{"compound": "CuSiO3", "space_group": "Pmma", "system": "Li substituting for Cu, 1 in 8", "method": "LDA+U", "remark": "not the ground state", "calculated maximum bandgap in the neighbourhood of the Fermi energy [eV]": 1.436, "calculated highest occupied to lowest unoccupied eigenvalue gap [eV]": 0.000, "experimental value": "undoped CuSiO3 (dehydrated dioptase, R-3): band gap 3.52 eV (powder, 300 K, UV-VIS reflectance)"}
{"compound": "tetragonal WNi₉Sn₂", "space_group": "P4/mmm", "system": "zinc dopant on a tin site, substituted fraction x = 1/8", "method": "hybrid DFT (HSE06)", "mean density of states in a window of roughly ±0.4 eV centred on E_F [states/eV per atom]": 0.506}